Simulation summary

ScTaGeO [P-6m2]; TPSS; electronic DOS in a window of about ±0.2 eV centered on the Fermi energy 0.746 states/eV per atom
TaSiC2 [P3m1]; MS2 (remark: doubtful: it includes the strain energy of another functional's geometry); formation energy from the elements 0.2 eV atom⁻¹
rutile-type VF2, +1% biaxial strain parallel to (001), zero out-of-plane strain; MACE-MPA-0 (machine-learned potential); energy relative to the unstrained structure 1.033 meV/atom; average in-plane normal stress (+ tensile, − compressive) 1.246 GPa
O6 S1 Sn3 [Cmcm, orthorhombic], P = 2 GPa; DFT-LDA; unit-cell parameter a 9.848 Å; unit-cell parameter b 11.07 Å; lattice parameter c 5.555 Å; ρ 5.312 g/cc; mean nearest-neighbour (NN) spacing 1.822 Å; average Sn-site bond length (first coordination sphere) 2.285 Å [expt.: O6 S1 Sn3 (orthorhombic) at ambient pressure: density 4.51 g/cm³ (calculated from X-ray cell)]
B1 In1 N1 Sb1 [P3m1, trigonal], biaxial ε∥ = +2.4%, (0001) plane; vdW-DF-C09; electronic DOS in a window of about ±0.2 eV centered on the Fermi energy 0.134 states/eV per atom; energy relative to the unstrained structure 13.22 meV/atom; average in-plane normal stress (+ tensile, − compressive) 4.697 GPa
As1 Ga1 N1 Sb1 [I2_12_12_1, orthorhombic]; PET-OMat-S (machine-learned potential); softest optical mode frequency at q = 0 (negative if unstable) -76.55 cm⁻¹
Fe2GaO4 [Imma]; PBE+U; largest on-site spin moment 4.210 Bohr magnetons
C3 Ge1 W4 [P-43m, cubic]; MACE-MPA-0 (machine-learned potential); Hill-averaged shear modulus GH 10.47 GPa; modulus of elasticity (Hill average) 30.42 GPa; elastic modulus C11 143.5 GPa; elastic modulus C12 88.34 GPa; elastic modulus C44 4.73 GPa
Hg3 Se1 Te3 Zn1 [P4/mmm, tetragonal]; DFT (PBEsol); formation energy from the elements -0.1 eV atom⁻¹
Mn2 Te3 [R-3, rhombohedral]; AM05; net spin moment 0.0 μ_B/atom
In3 Ni1 [Immm, orthorhombic]; DFT-LDA; electronic DOS in a window of about ±0.2 eV centered on the Fermi energy 0.427 states/eV per atom; mean Fermi speed 8.884 10⁵ m/s
Bi2 Se1 [I4_1/amd, tetragonal], uniaxial [001] strain of +0.5%; DFT (PBEsol) (remark: doubtful); electronic DOS in a window of about ±0.2 eV centered on the Fermi energy 0.427 states/eV per atom
corundum-type Ti2O3 [R-3c], +1% uniaxial strain along [0001]; rVV10; mean atomic volume 11 Å³/atom [expt.: unstrained Ti2O3 (R-3c): volume 10.53 Å³/atom (diffraction)]
Co2 Ni1 Pt1 [C2/m, monoclinic], biaxial ε∥ = +2.4%, (001) plane; MACE-MPA-0 (machine-learned potential); mean atomic volume 13 Å³/atom
Hf1 O4 Zr1 [Pmmn, orthorhombic]; vdW-DF-cx (remark: doubtful); hole conductivity effective mass (directional harmonic mean) 1.191 m0
In1 N4 Sc1 Y2 [R-3m, rhombohedral]; r2SCAN meta-GGA (remark: without LO-TO splitting); highest-frequency Γ mode without LO–TO splitting 598 cm⁻¹
B2 NiAl, biaxial ε∥ = +1.6%, (110) plane; EAM (force field); energy relative to the unstrained structure 5.442 meV/atom; average in-plane normal stress (+ tensile, − compressive) 4.632 GPa
Ag1 Li1 S1 [F-43m, cubic]; MS2; theoretical lowest direct bandgap 0.712 eV
Cd1 Pb1 S1 Se1 [R3m, rhombohedral]; PET-OMAD-S (machine-learned potential); elastic modulus C44 30.07 GPa; νH 0.327; polycrystalline longitudinal sound velocity 3.566 km/s; polycrystalline transverse sound velocity 1.810 km/s; θD from elastic constants 209.8 K
Br4 Fe1 Rb1 [P4/mmm, tetragonal]; SevenNet-l3i5 (machine-learned potential); mean atomic volume 34 Å³/atom
KCoSe2 [C2/c]; DFT (PBEsol) (remark: not the ground state); formation energy from the elements -0.6 eV atom⁻¹
Hf1 N2 Zr1 [P-6m2, hexagonal]; DFT (PBEsol); electronic DOS in a window of about ±0.2 eV centered on the Fermi energy 0.260 states/eV per atom; Hill-averaged shear modulus GH 163.9 GPa; modulus of elasticity (Hill average) 409.4 GPa; elastic modulus C11 523.8 GPa; elastic modulus C12 150.5 GPa; elastic modulus C13 134.3 GPa
Al1 As1 Ga1 Sb1 [P3m1, trigonal]; DFT (PBE); softest optical mode frequency at q = 0 (negative if unstable) 49.02 cm⁻¹
Pt1 Se8 Sn3 [P-3m1, trigonal], biaxial ε∥ = -0.8%, (0001) plane; r²SCAN+rVV10; energy relative to the unstrained structure 1.461 meV/atom; average in-plane normal stress (+ tensile, − compressive) -1.154 GPa